tetragonal BiCuSn (I4mm)
functional: r2SCAN+rVV10
volume: 23.1 Å³ per atom

tetragonal BaCuGa₃ (I4mm), biaxial ε_∥ = +1.6%, (001) plane
functional: PET-OMat-S (machine-learned potential)
volume: 22.4 Å³ per atom

SiCl4 (I-43m), at 0.5 GPa
functional: PBEsol+D3(BJ)
volume: 28.7 Å³ per atom

orthorhombic AlCuSe₂ (Pmn2₁)
functional: WC
volume: 22.0 Å³ per atom
experiment: AlCuSe2 (I-42d): volume = 21.54 Å³/atom (diffraction)